Calculated properties

Calculations on tetragonal Ti2Ca3O7 (I4/mmm) with r2SCAN yield a calculated direct band gap of 2.735 eV. In experiments on Ti2Ca3O7 (Cmc21), the band gap is 3.94 eV (single crystal, 300 K, optical absorption).
With HSE06, we obtain for orthorhombic Zn2Cd2MgSe5 (Imm2) a calculated direct band gap of 2.087 eV.
Calculations on Ge4SSeTe2 (R3m) with MS2 yield a calculated direct band gap of 0.493 eV.
Calculations on tetragonal Ga2AuCuS4 (I-4) (on the lattice of CuAuAl2S4) with r2SCAN yield a calculated direct band gap of 0.880 eV.
Calculations on Ag2Bi2S3Se (C2) with evGW0@r2SCAN yield a calculated direct band gap of 1.144 eV.
Calculations on monoclinic Nb2TiBaO8 (C2/m) with MS0 yield a calculated direct band gap of 3.597 eV.
Calculations on monoclinic ZnC4H4O4 (C2) with HSE06 yield a calculated direct band gap of 7.094 eV.
With rev-vdW-DF2, we obtain for weberite-type La3TaO7 (Cmcm) (-3% uniaxial strain along [010]) a calculated direct band gap of 3.568 eV. Experimentally, unstrained La3TaO7 (orthorhombic weberite, Cmcm) has a band gap of 4.6 eV.
Calculations on orthorhombic scandium niobate (Pnc2) with HSE06 yield a calculated direct band gap of 5.022 eV. In experiments on ScNbO4 (monoclinic wolframite-type, P2/c), the band gap is 4.8 eV (powder, UV-vis diffuse reflectance).
With LDA, we obtain for tetragonal Ga3Sc5N8 (P4mm) (on the lattice of Sc5Al3N8) a calculated direct band gap of 0.210 eV.
With DD-r2SCANH, we obtain for cubic LiRb2AsF6 (Fm-3m) a calculated direct band gap of 8.602 eV.
With PBEsol, we obtain for monoclinic CdZnMg4O6 (C2/m) a calculated direct band gap of 2.524 eV.
Calculations on tetragonal Cs2TeI4 (I4/mmm) with HSE06 yield a calculated direct band gap of 2.521 eV.
With WC, we obtain for GaAl3N4 (R-3m) (-1% biaxial strain in the (0001) plane) a calculated direct band gap of 3.968 eV. As measured, Al0.75Ga0.25N (alloy, wurtzite, P63mc) has a band gap of 5.25 eV (film, 300 K, deep-UV photoluminescence).
With TASK, we obtain for tetragonal zirconium diselenide (I-42d) a calculated direct band gap of 2.700 eV. In the lab, ZrSe2 (P-3m1) shows a smallest direct gap of 1.61 eV.
With evGW@r2SCAN, we obtain for CsSnH (Ama2) (+2.25% shear strain between [010] and [100]) a calculated direct band gap of 1.810 eV.
Calculations on 1T-hafnium diselenide (+0.75% biaxial strain in the (0001) plane) with HSE06+D3(BJ) yield a calculated direct band gap of 2.212 eV. As measured, unstrained HfSe2 (1T, P-3m1) has a smallest direct gap of 2.02 eV (reflectivity).
Calculations on monoclinic AuLaS2 (P21/m) (+3.6% uniaxial strain along [100], other dimensions held) with HSE06 yield a calculated direct band gap of 2.352 eV.
Calculations on tetragonal cadmium silicon phosphide (I-42d) (+1.5% uniaxial strain along [100]) with HSE06 yield a calculated direct band gap of 1.958 eV, a strain energy per atom of 1.274 meV/atom and a uniaxial tensile stress (negative in compression) of 1.297 GPa. Experiment gives unstrained CdSiP2 (chalcopyrite, I-42d) a smallest direct gap of 2.75 eV (300 K, electroreflectance).
Calculations on Ag2CdSnBr6 (R3) with HSE06 yield a calculated direct band gap of 3.338 eV.
Calculations on rhombohedral AlGa4P3As2 (R3m) with HSE06 yield a calculated direct band gap of 2.140 eV.
With HISS, we obtain for LiCuGa2Se4 (I-4) (+1.5% uniaxial strain along [110]) a calculated direct band gap of 2.530 eV.
With LAK, we obtain for trigonal Zn4BeMgTe6 (P3m1) a calculated direct band gap of 2.283 eV.
Calculations on delafossite AgAlO2 (R-3m) with DD-r2SCANH yield a calculated direct band gap of 4.606 eV.